{"formula": "rhombohedral Cu2MoCl6", "sg": "R-3, #148", "xc": "TM", "magnetization M [μ_B/atom]": 0.22}
{"formula": "MnNi6Cu", "sg": "P4/mmm", "xc": "HSE12", "magnetization M [μ_B/atom]": 1.11}
{"formula": "hematophanite (Pb4Fe3O8Cl)", "case": "at p = 3 GPa", "xc": "WC", "magnetization M [μ_B/atom]": 0.79}
{"formula": "monoclinic Co3Rh2PtNi2", "sg": "Cm, #8", "xc": "PBEsol", "magnetization M [μ_B/atom]": 0.99}
{"formula": "orthorhombic copper manganese tin sulfide", "sg": "Fmm2, #42", "xc": "r2SCAN", "magnetization M [μ_B/atom]": 0.00, "measured": "Cu2MnSnS4 (I-42m): saturation moment per atom 0.5875 μB (in a saturating field, 1.4 K, vibrating-sample magnetometry)"}
{"formula": "orthorhombic CoPt3", "sg": "Pmmn, #59", "xc": "OFR2", "magnetization M [μ_B/atom]": 0.75, "measured": "Co0.25Pt0.75 (Pm-3m): saturation moment per atom 0.7 μB"}
{"formula": "tetragonal CeSn", "sg": "I41/amd, #141", "xc": "BLYP", "magnetization M [μ_B/atom]": 0.31}
{"formula": "orthorhombic KVHFCl2", "sg": "Pmmm, #47", "xc": "PBEsol", "magnetization M [μ_B/atom]": 0.33}
{"formula": "cubic PuRu", "sg": "Pm-3m, #221", "case": "uniaxially strained by +0.8% along [110]", "xc": "LDA", "remark": "doubtful", "magnetization M [μ_B/atom]": 2.12}
{"formula": "tetragonal NdPt2SiGe", "sg": "I4mm, #107", "case": "sheared by +1.2% between the [001] and [100] axes", "xc": "PBEsol", "magnetization M [μ_B/atom]": 0.69}
{"formula": "cubic Ba2FePbO6", "sg": "Fm-3m, #225", "case": "at p = 9 GPa", "xc": "LAK", "remark": "not the ground state", "magnetization M [μ_B/atom]": 0.40}
{"formula": "monoclinic KRuO3", "sg": "P21/c, #14", "case": "+1% equibiaxial strain in (001)", "xc": "optPBE-vdW", "magnetization M [μ_B/atom]": 0.20}
{"formula": "SrBaZrVO6", "sg": "F-43m", "xc": "TPSS", "magnetization M [μ_B/atom]": 0.10}
{"formula": "ScFe5", "sg": "P6/mmm", "xc": "PBEsol", "magnetization M [μ_B/atom]": 1.42}
{"formula": "tetragonal Mn2Cu9Sb", "sg": "P4/mmm, #123", "xc": "OFR2", "magnetization M [μ_B/atom]": 0.71}
{"formula": "rhombohedral Co2AgAl4", "sg": "R-3m, #166", "case": "ferromagnetic order", "xc": "PBEsol", "magnetization M [μ_B/atom]": 0.16}